Computed values

VPbO2 in R-3m was studied in r2SCAN+SOC, where its DOS within ~0.2 eV of EF equals 0.480 states/eV per atom, its maximum spin magnetic moment on a single atom equals 1.738 μ_B and its magnitude of the largest atomic orbital magnetic moment equals 0.030 μ_B.

HfGa2 in Cmcm was studied in PET-OMAD-S (machine-learned potential) (remark: without LO-TO splitting), where its ω_max(Γ) equals 221 cm⁻¹.

Within MACE-MPA-0 (machine-learned potential), B20 cobalt monosilicide in P2_13 (-1.5% [111] uniaxial strain) is found to have a lowest zone-center optical phonon frequency (negative if imaginary) of 180.2 cm⁻¹.

NaCsSeO4 in I-4 was studied in SevenNet-0 (machine-learned potential), where its ΔEf equals -1.4 eV per atom.

Within r2SCAN, In4HgSeTe2 in P2/m (at 4 GPa) is found to have a first-shell Se bond distance (max.) of 2.905 angstrom and a ΔV/V0 of -7.627 %.

Within LDA, D019 WCo3 in P63/mmc is found to have a DOS within ~0.2 eV of EF of 0.985 states/eV per atom, a spin polarisation in the vicinity of the Fermi level of -1.02 % and a maximum spin magnetic moment on a single atom of 0.170 μ_B.

Within r2SCAN, PtPbPO6 in P312 is found to have a DOS within ~0.2 eV of EF of 0.705 states/eV per atom.

Ba2Hg in I4/mmm was studied in PBEsol, where its lowest zone-center optical phonon frequency (negative if imaginary) equals 58.14 cm⁻¹.

Within r2SCAN, GaAl2N3 in Imm2 (at p = 5 GPa) is found to have a first-shell N bond distance (max.) of 1.942 angstrom and a ΔV/V0 of -2.293 %.

Measurements on unstrained MgGeO3 (Pbca) find an optical gap of 5.68 eV (polycrystal, 295 K, diffuse reflectance). magnesium metagermanate in R32 (lattice parameters set to MgSiO3 values) was studied in HSE06, where its theoretical direct gap Eg,dir equals 6.261 eV.

Cs4TeSeS4 in Cm was studied in PBEsol (remark: doubtful), where its mean high-frequency relative permittivity equals 5.314 and its static refractive index n(0) averaged over directions equals 2.305.

Ag3SnF7 in Cm was studied in PBEsol (remark: doubtful), where its harmonic mean of the directional hole effective masses equals 6.259 m0.

B20 PtAl in P213 (+1.6% biaxial strain in the (111) plane) was studied in optPBE-vdW, where its lowest zone-center optical phonon frequency (negative if imaginary) equals 81.60 cm⁻¹.

Within PBE0, SrLuAgSe3 in Cmcm is found to have a theoretical band gap of 2.8 eV.

Within r2SCAN, HfZrCo2Zn in Imm2 (+0.75% [010] uniaxial strain) is found to have a lowest zone-center optical phonon frequency (negative if imaginary) of 127.7 cm⁻¹.

Within r2SCAN, PtAuAg2 in R3m is found to have a ΔEf of 0.0 eV per atom.

Within PET-OMAD-S (machine-learned potential), Cu3Sc3SiSe8 in P-4 is found to have a cell volume per atom of 24 Å3/atom.

Within HSE06, SrLaPt2Zn2 in P-3m1 (remark: without LO-TO splitting) is found to have an ω_max(Γ) of 185 cm⁻¹.

Within LDA, Ge3C in R-3m is found to have a theoretical band gap of 0.0 eV.

BaAg2Sn in R-3m was studied in HSE06, where its cell volume per atom equals 29 Å3/atom.

Cu2HgBrCl2I in P1 (-0.8% biaxial strain in the (001) plane) was studied in HSE06, where its theoretical band gap equals 1.8 eV.

Sc3ZrCu2 in P4/mmm ((001) biaxial strain, ε = +1.2%) was studied in PET-OMat-S (machine-learned potential) (remark: without LO-TO splitting), where its ω_max(Γ) equals 210 cm⁻¹.

In experiments on CaMg2Sb2 (P-3m1), the thermal conductivity is 4.55 W/(m K) (polycrystal, 295 K, laser flash). CaMg2Sb2 in P-3m1 was studied in PBEsol, where its isotropic average of the lattice thermal conductivity tensor at 300 K equals 5.209 W/(m·K), its lattice contribution to the thermal conductivity normal to the c axis at 300 K equals 5.165 W/(m·K), its c-axis κ_lat at 300 K equals 5.297 W/(m·K) and its isotropic average of the lattice thermal conductivity tensor at 300 K in the absence of isotopic disorder equals 5.267 W/(m·K).

Within HSE03, YAuNiGe2 in I-4m2 is found to have a DOS within ~0.2 eV of EF of 0.315 states/eV per atom.

Within LDA, NbSnS2Se2 in P-3m1 ((0001) biaxial strain, ε = -1.2%) is found to have a DOS within ~0.2 eV of EF of 0.335 states/eV per atom, an energy difference ΔE with respect to the unstrained lattice of 3.271 meV/atom and an average in-plane normal stress (+ tensile, − compressive) of -2.031 GPa.

Within HSE06+D3(BJ), ZrSn3Te8 in R-3m is found to have a bulk modulus of 42 GPa.

MgCdZn3Se5 in R3m was studied in r2SCAN (remark: doubtful), where its isotropic average of the lattice thermal conductivity tensor at 300 K equals 6.513 W/(m·K) and its c-axis κ_lat at 300 K equals 3.847 W/(m·K).

PtAsO2F6 in Cmmm was studied in r2SCAN+D3(BJ), where its net spin moment equals 0.1 μ_B/atom.

SiGe in P3m1 was studied in BLYP, where its cell volume per atom equals 24 Å3/atom.

Within PET-OMat-S (machine-learned potential), SrIn2Se4 in I422 is found to have a lowest zone-center optical phonon frequency (negative if imaginary) of 39.38 cm⁻¹.

Within r2SCAN, HfZr2Al in I4/mmm is found to have a cell volume per atom of 21 Å3/atom.

Li2TiO3 in Cmmm was studied in WC, where its harmonic mean of the directional hole effective masses equals 1.387 m0.